Computed values

| crystal | space group | case | functional | mean atomic volume [Å³/atom] | experimental value |
|---|---|---|---|---|---|
| TiSi2-type RuAl<sub>2</sub> | - | +2% biaxial strain in the (001) plane | PET-OMAD-S (machine-learned potential) | 14.1 | - |
| ZrPtSi | Pnma, no. 62 | -1% uniaxial strain along [001] | DFT (PBEsol) | 16.0 | unstrained ZrPtSi (Pnma): volume 16.17 Å³/atom (295 K, diffraction) |
| molybdenum diphosphide | C2/m, no. 12 | - | MACE-MPA-0 (machine-learned potential) | 14.8 | - |
| 1T-niobium ditelluride | - | -1.6% uniaxial strain along [11-20] | r²SCAN+D3(BJ) | 26.7 | unstrained NbTe2 (C2/m): volume 26.20 Å³/atom (diffraction) |
| HgSnS<sub>2</sub> | Amm2, no. 38 | - | rev-vdW-DF2 | 23.8 | - |
| In<sub>2</sub>Ga<sub>2</sub>BAs<sub>5</sub> | Cm, no. 8 | -1% uniaxial strain along [100] | MACE-MPA-0 (machine-learned potential) | 23.7 | - |
| copper germanium sulfide | Cm, no. 8 | - | r2SCAN meta-GGA | 18.5 | - |
| ZrTaAu<sub>8</sub> | Cmmm, no. 65 | - | DFT-LDA | 17.0 | - |